First-principles data

magnesium tin oxide MgSn₂O₅ (Cmcm, no. 63) by DFT-PBE → effective mass of electrons 0.26 m_0
HfZr intermetallic (P-6m2, no. 187), -3% biaxial strain in the (0001) plane by DFT (LDA) → DOS within ~0.2 eV of E_F 0.980 states/eV per atom
tin germanide SnGe₇ (Cm, no. 8), at 1 GPa by DFT-PBE → unit-cell parameter a 13.70 Å, cell length b 4.131 Å, cell length c 7.169 Å, calculated density 5.213 g/cm³, average nearest-neighbor distance ⟨d_NN⟩ 2.499 Å, minimum first-shell coordination distance d_min of Sn 2.609 Å
niobium tungsten molybdenum sulfide Nb₂WMoS₈ (Cm, no. 8), -1.2% biaxial strain in the (100) plane by PBE+D3(BJ) → longest Mo–X distance (X = first-shell neighbor) 2.409 Å, perpendicular strain ε_⊥ along the (100) normal 0.393 %
HfSSe, two-dimensional structure by DFT-PBEsol → IP 5.70 eV
SnCd₃Se₃Te (P4mm, no. 99) by rev-vdW-DF2 → formation energy per atom -0.42 eV per atom
hcp Cu (P6₃/mmc, no. 194), +1% uniaxial strain along [11-20] by MACE-MPA-0 (machine-learned potential) → volume per atom 12.1 Å³ per atom [experimental value: unstrained Cu (Fm-3m): volume = 11.81 Å³/atom (diffraction)]
lithium copper fluoride LiCuF₂ (P4/mmm, no. 123) by DFT-PBE → calculated density 4.060 g/cm³, average nearest-neighbor distance ⟨d_NN⟩ 2.056 Å, unit-cell parameter a 3.285 Å, cell length c 4.111 Å, ⟨d_NN⟩ (F site, 6-fold coordination) 2.234 Å
cadmium telluride CdTe, +2% biaxial strain in the (111) plane, other dimensions held by DFT-PBE → average nearest-neighbor distance ⟨d_NN⟩ 2.891 Å, minimum first-shell coordination distance d_min of Cd 2.891 Å, longest Cd–X distance (X = first-shell neighbor) 2.909 Å
S (P3121) by r2SCAN+D3(BJ)-ATM → computed direct band gap 2.519 eV
Ga₄PAs₃ (Amm2, no. 38) by PET-OMat-S (machine-learned potential) (remark: without LO-TO splitting) → highest Γ-point phonon frequency 323 cm^-1
CaNiSi2O6 (C2/c), +1% uniaxial strain along [001] by MACE-MPA-0 (machine-learned potential) → volume per atom 11.4 Å³ per atom [experimental value: unstrained CaNiSi2O6 (C2/c): volume = 10.88 Å³/atom (diffraction)]